Q: What does ensemble Monte Carlo (on r2SCAN's valleys corrected by HSE06) give for MgIn2SiP4 [I-4, No. 82] (remark: still rising where the simulation ends)?
A: The peak drift velocity vp of electrons is 1.08 10⁷ cm/s.

Task: estimate the Boltzmann equation in PET-MAD, on a structure that the potential relaxed and DFT didn't result for Na4Cu6O5 [P31c, No. 159] (temperature: 300).
Answer: fractional contribution of the wave-like channel to κph at room temperature from the BTE using a machine-learning potential (MLP) 36.43 %, relative contribution of four-phonon processes to the scattering of heat-carrying modes at room temperature, from the Boltzmann transport equation with a machine-learned potential 12.6 %, mean free path above which phonons carry half of the heat at room temperature (Boltzmann transport, machine-learned potential) 8.2 nm, lattice contribution to the a-axis thermal conductivity at room temperature (MLFF + BTE) 0.92 W m-1 K-1, κ_lat along the b axis at room temperature from the phonon Boltzmann equation with a machine-learned potential 0.92 W m-1 K-1 and c-axis phonon thermal conductivity κph at room temperature (Boltzmann transport equation, MLFF) 0.92 W m-1 K-1

Task: estimate the r2SCAN result for potassium-intercalated graphite (KC8).
Answer: calculated band-gap energy 0.00 eV
Measurements on KC8 (Fddd) find a band gap of 0 eV (a metal, no gap).

Q: What does r2SCAN+rVV10 give for Cs2NiTe2 [C2, No. 5]?
A: The ΔHf is -0.81 eV/atom.

Q: What does HSE06 give for Pr2O2S [I4/mmm, No. 139] (remark: 4f levels left out)?
A: The calculated band-gap energy is 3.68 eV.

Task: estimate the r2SCAN result for a VB3(10-14) slab [R-3m, No. 166].
Answer: E_vac − EF 4.62 eV

Q: What does r2SCAN give for Re8CuAl5 [P4/nmm, No. 129]?
A: The density ρ is 14.34 g/cc, the formation energy ΔEcp relative to the most competing phases is 4 meV/atom, the atomisation energy per atom is 6.17 eV/atom and the DOS(EF) is 0.40 per eV per atom.

Q: What does r2SCAN give for a Ga8Ge(031) slab [Fmmm, No. 69]?
A: The E_vac − EF is 4.18 eV.

Task: estimate the r2SCAN+U, with independent particles result for CuPd4O5 [P42/m] (gap: HSE06, wavelength: 365, period: 100, width: 30, height: 150).
Answer: refractive index n of the film at 365 nm 2.26 and film k at 365 nm 1.70

Task: estimate the strained cells' stresses (r2SCAN+rVV10) result for Sr3SnI2 [C2/m, No. 12] (temperature: 900, bands: hse06, carriers: electrons, doping: 19).
Answer: longitudinal elastic constant cl (input to AMSET) 38 GPa

Q: What does r2SCAN give for KSrBiTeO6 [P2_1, No. 4]?
A: The V/N is 14.7 Å³/atom.

Task: estimate the r2SCAN result for thortveitite (Sc2Si2O7) [C2/m, No. 12] (temperature: 300).
Answer: phonon thermal conductivity κph in the direction where it is highest, from the Boltzmann equation with r2SCAN at room temperature 10.89 W m-1 K-1, direction-averaged phonon thermal conductivity of the isotopically pure crystal at room temperature from the Boltzmann transport equation with r2SCAN 10.19 W m-1 K-1, τ_4ph⁻¹/τ_tot⁻¹ for heat-carrying modes (r2SCAN-BTE, T = 300 K) 13.2 %, cutoff MFP giving half of the total lattice thermal conductivity at room temperature by the BTE with the r2SCAN meta-GGA 46.2 nm, κph,a (300 K, r2SCAN BTE) 10.36 W m-1 K-1 and b-axis κl at room temperature obtained by solving the BTE with the r²SCAN functional 9.27 W m-1 K-1
In experiments on it, the thermal conductivity is 9.3 W/(m K) (polycrystal, 295 K, steady-state thermoreflectance).